Calculated properties

## full-Heusler Co2GaMn
r²SCAN results
atomic volume: 11.4 A^3/atom

## Sr2Ca3As4 [P21/c]
r2SCAN+rVV10 results
atomic volume: 26.5 A^3/atom

## O6RhSbSr [P312]
r²SCAN results
atomic volume: 14.2 A^3/atom

## intermetallic Sc3Ni2Ru [P4/mmm]
r²SCAN results
atomic volume: 15.8 A^3/atom

## intermetallic Nb2PtAl3 [P63/mmc]
r²SCAN results
atomic volume: 15.6 A^3/atom

## Eu2O4Si [Pnma]
r²SCAN results
atomic volume: 13.7 A^3/atom
measured: volume 14.10 Å³/atom (diffraction)

## AsS3SeTl3 [P63]
r2SCAN+rVV10 results
atomic volume: 29.4 A^3/atom

## CoPtAl2 [P4/mmm]
r²SCAN results
atomic volume: 12.9 A^3/atom

## Hf2Ti4In3N3 (hafnium titanium indium nitride) [C2/c]
r²SCAN results
atomic volume: 15.1 A^3/atom

## intermetallic Mg3NbRh4 [Pmmm]
r²SCAN results
atomic volume: 15.2 A^3/atom

## intermetallic Mg5WIr6 [Immm]
r²SCAN results
atomic volume: 14.8 A^3/atom

## AgGd3S7Si [P63]
r²SCAN results
atomic volume: 21.1 A^3/atom